GGA-PBEsol gives orthorhombic ordered Zr₀.₅Ti₁.₅N (Amm2) a longitudinal sound velocity v_l (polycrystalline) of 8.074 km/s, a transverse sound velocity v_t of the polycrystalline aggregate of 4.593 km/s and a Debye temperature from elastic wave velocities of 647.3 K.

GGA-PBEsol gives sphalerite (zinc sulfide) (+0.8% biaxial strain in the (001) plane) a longitudinal sound velocity v_l (polycrystalline) of 5.433 km/s, a transverse sound velocity v_t of the polycrystalline aggregate of 2.868 km/s and a Debye temperature from elastic wave velocities of 356.0 K. Experimentally, unstrained ZnS (F-43m) has a longitudinal speed of sound of 5.4 km/s (from the elastic moduli and density) and a transverse speed of sound of 2.776 km/s (295 K, Voigt-Reuss-Hill average of measured elastic constants). Experimentally, unstrained ZnS (cubic, F-43m) has a Debye temperature of 330 K.

GGA-PBE predicts that cubic AlB₃N₄ (P-43m) has a longitudinal sound velocity v_l (polycrystalline) of 13.57 km/s, a transverse sound velocity v_t of the polycrystalline aggregate of 8.396 km/s and a Debye temperature from elastic wave velocities of 1436 K.

PET-OMAD-S (machine-learned potential) gives L12 ScPd₃ (Pm-3m) a longitudinal sound velocity v_l (polycrystalline) of 4.830 km/s, a transverse sound velocity v_t of the polycrystalline aggregate of 2.513 km/s and a Debye temperature from elastic wave velocities of 336.7 K.

PET-OMAD-S (machine-learned potential) predicts that CsCl-type ScRu has a longitudinal sound velocity v_l (polycrystalline) of 5.190 km/s, a transverse sound velocity v_t of the polycrystalline aggregate of 2.525 km/s and a Debye temperature from elastic wave velocities of 336.3 K.

PET-OMAD-S (machine-learned potential) predicts that full-Heusler ScNi₂In has a longitudinal sound velocity v_l (polycrystalline) of 5.011 km/s, a transverse sound velocity v_t of the polycrystalline aggregate of 2.550 km/s and a Debye temperature from elastic wave velocities of 346.6 K.

PET-OMAD-S (machine-learned potential) predicts that antiperovskite Sc₃InB has a longitudinal sound velocity v_l (polycrystalline) of 5.636 km/s, a transverse sound velocity v_t of the polycrystalline aggregate of 3.294 km/s and a Debye temperature from elastic wave velocities of 401.1 K.

GGA-PBEsol predicts that layered α-lithium aluminate (+1.12% shear strain between [0001] and [1-100]) has a longitudinal sound velocity v_l (polycrystalline) of 9.252 km/s, a transverse sound velocity v_t of the polycrystalline aggregate of 5.621 km/s and a Debye temperature from elastic wave velocities of 922.0 K. When unstrained LiAlO2 (phase not stated) is measured, the Debye temperature is 676 K (calorimetric, low-temperature heat capacity).

PET-OMAD-S (machine-learned potential) predicts that half-Heusler NbCoSb (F-43m) has a longitudinal sound velocity v_l (polycrystalline) of 4.956 km/s, a transverse sound velocity v_t of the polycrystalline aggregate of 2.309 km/s and a Debye temperature from elastic wave velocities of 300.2 K.

GGA-PBEsol predicts that cubic zinc selenide (+1.5% biaxial strain in the (001) plane) has a longitudinal sound velocity v_l (polycrystalline) of 4.352 km/s, a transverse sound velocity v_t of the polycrystalline aggregate of 2.319 km/s and a Debye temperature from elastic wave velocities of 273.0 K. Measurements on unstrained ZnSe (F-43m) find a longitudinal speed of sound of 4.27 km/s (298 K) and a transverse speed of sound of 2.46 km/s. Measurements on unstrained ZnSe (cubic, F-43m) find a Debye temperature of 270 K (single crystal).

PET-OMAD-S (machine-learned potential) predicts that cubic NbRh₃ (Pm-3m) has a longitudinal sound velocity v_l (polycrystalline) of 6.143 km/s, a transverse sound velocity v_t of the polycrystalline aggregate of 3.520 km/s and a Debye temperature from elastic wave velocities of 480.9 K.

GGA-PBEsol predicts that orthorhombic HfNbB₄ (Pmmm) has a longitudinal sound velocity v_l (polycrystalline) of 8.072 km/s, a transverse sound velocity v_t of the polycrystalline aggregate of 5.093 km/s and a Debye temperature from elastic wave velocities of 790.8 K.